Simulation summary

When the (010) surface of Au3Ag [C2/m] (8.6 Å film) is calculated with PW91, the work function is 4.56 eV.
We ran GGA-PBE on the (11-20) surface of NiFe [P-6m2, no. 187] (t_film = 7.5 Å) and found that its work function is 4.20 eV.
We ran GGA-PBE on the (100) surface of TaAs [I4_1md, no. 109] (t_film = 8.6 Å) and found that its work function is 4.75 eV.
When the (001) surface of HfTiSi [Cmcm] (8.6 Å film) is calculated with GGA-PBE, the work function is 3.46 eV.
We ran GGA-PBEsol on the (001) surface of YGe3 [Cmcm, no. 63] (t_film = 3.9 Å) and found that its work function is 4.29 eV.
When the (100) surface of TiPtSi2 [Pmn2_1, no. 31] (t_film = 6.1 Å) is calculated with DFT-LDA, the work function is 4.83 eV.
We ran WC on the (100) surface of Co2NiSi6 [I4/mmm] (3.8 Å film) and found that its work function is 4.66 eV.
When the (001) surface of WMo2 [I4/mmm, no. 139] (t_film = 18.8 Å) is calculated with GGA-PBE, the work function is 3.81 eV.
When a (100) thin film of NbMo5 (slab thickness ca. 8 Å, Miller indices {111} referred to the underlying cubic lattice) is calculated with r2SCAN+SOC, the work function is 3.95 eV.
When the (111) surface of δ-TiH2 [Fm-3m] (12.8 Å film) is calculated with r²SCAN, the work function is 4.09 eV.
When a 2D sheet of TaSnS4 [P2/m, no. 10] (layer number N = 1) is calculated with r2SCAN+D3(BJ)-ATM, the work function is 5.59 eV.
We ran GGA-PBEsol on a (0001) film of TaGe2 (about 9 Å thick) and found that its work function is 4.41 eV.
We ran DFT-LDA on the (0001) surface of Ti3AgS3 [P6_3/mmc, no. 194] (t_film = 8.9 Å) and found that its work function is 4.12 eV.
We ran PBE+D3 on the (110) surface of rock-salt LuSe (t_film = 4.0 Å) and found that its work function is 2.98 eV.
When the (001) surface of fcc Pd (t_film = 9.8 Å) is calculated with r²SCAN, the work function is 5.08 eV. Measurements on Pd (Fm-3m) find a work function of 5.1 eV.
When the (010) surface of Fe6Co5Ni [Cmmm] (17.8 Å film) is calculated with GGA-PBEsol, the work function is 4.94 eV.
When a 2D sheet of rhombohedral graphite (C) (3-layer-thick film) is calculated with r²SCAN (remark: doubtful), the work function is 4.35 eV. When C (graphene, P63/mmc) is measured, the work function is 4.6 eV (monolayer).
When a (10-10) thin film of ZrN (t ≈ 8 Å, outermost Zr atoms replaced with Ta) is calculated with GGA-PBEsol, the work function is 3.85 eV.
We ran GGA-PBE on a (100) thin film of LaCoSi (film thickness ~8 Å, plane indexed on the ordered lattice, Pb replacing the outermost Si atoms) and found that its work function is 3.13 eV.
When the (11-20) surface of WC-type MoP (t_film = 9.7 Å) is calculated with GGA-PBE, the work function is 4.57 eV.
When the (10-10) surface of RhCo [R-3m, no. 166] (t_film = 4.5 Å) is calculated with GGA-PBEsol, the work function is 4.86 eV.
When the (100) surface of FeAs2 [Pnnm, no. 58] (t_film = 5.2 Å) is calculated with DFT-LDA, the work function is 5.23 eV.
We ran r²SCAN on the (11-20) surface of WMoN2 [P3m1, no. 156] (t_film = 8.7 Å) and found that its work function is 4.12 eV.
When the (11-20) surface of WC-type NbN (t_film = 7.3 Å) is calculated with r²SCAN, the work function is 4.11 eV. In the lab, NbN (phase not stated) shows a work function of 3.92 eV.
When the (11-20) surface of SrGaAl2Si [P-3m1, no. 164] (t_film = 8.4 Å) is calculated with r²SCAN, the work function is 3.77 eV.
When the (100) surface of IrNiGeSi [Pmn2_1, no. 31] (t_film = 7.1 Å) is calculated with WC, the work function is 4.80 eV.
We ran GGA-PBEsol on the (110) surface of WGe2 [I4/mmm] (11.7 Å film) and found that its work function is 4.45 eV.
When the (010) surface of TiRuO4 [Cmmm, no. 65] (t_film = 6.7 Å) is calculated with revPBE, the work function is 5.65 eV.
When a sheet of NbWS4 [Cm] (2 layers) is calculated with GGA-PBEsol, the work function is 5.96 eV.
When the (11-20) surface of IrPd2NiSi2 [P3m1] (7.9 Å film) is calculated with r²SCAN, the work function is 4.82 eV.
We ran GGA-PBE on a (001) film of PdGe (about 10 Å thick, with Si for the outermost Ge) and found that its work function is 4.57 eV.
We ran DFT-LDA on the (110) surface of TiCrN2 [P4/mmm, no. 123] (t_film = 8.3 Å) and found that its work function is 3.71 eV.